Simulation summary

compound	space group	theory	result	lab value
Rb2NiPtF6	P4/mmm, tetragonal	r2SCAN+U	volume 15.2 Å³/atom	-
tetragonal zircon BiVO4	I41/amd	r²SCAN	density 6.26 g/cm³; energy above competing phases -64 meV/atom; cohesive energy 5.17 eV/atom	density = 6.25 g/cm³ (dreyerite, X-ray)
PbSeO4	P21/c	DD-r2SCANH with spin-orbit coupling	calculated band gap 6.04 eV	band gap = 4.3 eV (powder, diffuse reflectance)
CsMnReCl7	P3m1	r2SCAN+U	formation energy -1.36 eV/atom	-
Na2MgSn	Cmcm, orthorhombic	GGA-PBE	density 2.63 g/cm³; energy above competing phases 74 meV/atom; cohesive energy 1.85 eV/atom; states at Fermi level 0.15 per eV per atom	-
BaAgP	P63/mmc, hexagonal	HSEsol	calculated band gap 0.63 eV	-
SiPNCl6	P-1, triclinic	r2SCAN+D4	calculated band gap 3.92 eV	-
CdF2	P63/mmc, hexagonal	HSE	formation energy -2.11 eV/atom	CdF2 (Fm-3m): formation enthalpy = -700 kJ/mol (298 K, thermochemical tables)
Mg5Ag	Amm2, orthorhombic	r²SCAN	formation energy -0.05 eV/atom	-
Li9Fe2Pd9	P4mm	r²SCAN	density 7.14 g/cm³; energy above competing phases 36 meV/atom; cohesive energy 3.36 eV/atom; states at Fermi level 0.36 per eV per atom	-
Hg3AuO2Br	Cc, monoclinic	r2SCAN+rVV10	formation energy -0.22 eV/atom	-
MgV3O6	P21, monoclinic	r2SCAN+D3	density 4.63 g/cm³; states at Fermi level 0.15 per eV per atom	-